First-principles data

We ran hybrid DFT (HSE06) on lithium aluminum oxide (I41/amd) and found that its computed least direct gap is 8.32 eV.
When rhombohedral BaTiO3 (R3m) is calculated with hybrid DFT (HSE06), the computed least direct gap is 4.35 eV. Experiment gives BaTiO3 (P4mm) a smallest direct gap of 3.05 eV (298 K, optical absorption).
We ran hybrid DFT (HSE06) on β-silver bismuth selenide and found that its computed least direct gap is 1.38 eV.
When half-Heusler ZrRhBi is calculated with hybrid DFT (HSE06), the computed least direct gap is 1.79 eV.
When Rb2LiScF6 (P63mc) is calculated with hybrid DFT (HSE06), the computed least direct gap is 9.40 eV.
When Pb3CuO3Br2 (C2/m) is calculated with DFT (r2SCAN), the computed least direct gap is 1.34 eV.
When CsNaCdTe2 (P3m1) is calculated with HSEsol, the computed least direct gap is 1.39 eV, the density is 4.70 g/cm³ and the energy above competing phases is 44 meV/atom.
We ran hybrid DFT (HSE06) on ZrNbI5 (P-1) and found that its computed least direct gap is 1.60 eV.
We ran hybrid DFT (HSE06) on NaLuCdTe3 (R3m) and found that its computed least direct gap is 2.28 eV, its density is 5.90 g/cm³ and its energy above competing phases is 31 meV/atom.
When AgInTe2 (P-4m2) is calculated with hybrid DFT (HSE06), the computed least direct gap is 0.70 eV. In the lab, AgInTe2 (I-42d) shows a smallest direct gap of 1.12 eV (300 K, absorption).
We ran hybrid DFT (HSE06) on Cs4PtCO3 (Cm) and found that its computed least direct gap is 3.05 eV.
When platinum tetrabromide (I41/a) is calculated with hybrid DFT (HSE06), the computed least direct gap is 2.11 eV.
We ran hybrid DFT (HSE06) on K2Ca3Ge8 (Pm) and found that its computed least direct gap is 0.78 eV.
We ran hybrid DFT (HSE06) on La2Se2S (Pnma) and found that its computed least direct gap is 1.40 eV, its density is 5.74 g/cm³ and its energy above competing phases is 3 meV/atom.
When Si2O3Br2 (I41) is calculated with hybrid DFT (HSE06), the computed least direct gap is 5.67 eV.
We ran hybrid DFT (HSE06) on Na2CuF4 (I4/mmm) and found that its computed least direct gap is 2.11 eV.
We ran hybrid DFT (HSE06) on TlBr (F-43m) and found that its computed least direct gap is 3.73 eV. When TlBr (CsCl structure, Pm-3m) is measured, the smallest direct gap is 3.02 eV (4.2 K, X6+ to X6-).
We ran r²SCANh on Li4Cu2Se3 (P-3m1) and found that its computed least direct gap is 2.30 eV and its density is 4.27 g/cm³.
We ran r²SCAN+U on K2FeO3 (C2/c) and found that its computed least direct gap is 1.08 eV.
When sodium beryllate (Ibam) is calculated with hybrid DFT (HSE06), the computed least direct gap is 5.74 eV.
We ran HSEsol on KNa2BiCl6 (R3) and found that its computed least direct gap is 5.11 eV, its computed band gap with spin-orbit coupling is 4.03 eV, its density is 2.97 g/cm³ and its energy above competing phases is 7 meV/atom.
When Ba2La2ZnW2O12 (R-3) is calculated with hybrid DFT (HSE06), the computed least direct gap is 4.75 eV. When it is measured, the band gap is 3.75 eV (powder, diffuse reflectance).
When ferrous fluoride (C2/m) is calculated with hybrid DFT (HSE06), the computed least direct gap is 3.78 eV and the density is 3.99 g/cm³. Experimentally, FeF2 (rutile, P42/mnm) has a density of 4.28 g/cm³.
When Ba3N2(CN2)2 (C2/m) is calculated with r²SCANh, the computed least direct gap is 1.76 eV and the density is 3.96 g/cm³.
We ran hybrid DFT (HSE06) on zinc-blende gallium(III) arsenide (F-43m) and found that its computed least direct gap is 1.36 eV. Experiment gives it a band gap of 1.4 eV (zincblende).
We ran hybrid DFT (HSE06) on Ba2TbNbO6 (I4/m) (remark: 4f levels left out) and found that its computed least direct gap is 4.71 eV.
When RbMn3CrO8 (R3m) is calculated with hybrid DFT (HSE06), the computed least direct gap is 2.96 eV.
When Rb3As2Br9 (P-3m1) is calculated with hybrid DFT (HSE06), the computed least direct gap is 2.45 eV.
We ran hybrid DFT (HSE06) on RhTe6Cl3 (R-3c) and found that its computed least direct gap is 0.87 eV.
When NaFeO3 (R-3) is calculated with DFT (r2SCAN), the computed least direct gap is 1.58 eV.
When LaLu3S6 (P21/m) is calculated with DFT (r2SCAN), the computed least direct gap is 1.31 eV.
We ran HSEsol on RaCd2As2 (Pnma) and found that its computed least direct gap is 0.47 eV, its computed band gap with spin-orbit coupling is 0.33 eV, its density is 7.35 g/cm³ and its energy above competing phases is 6 meV/atom.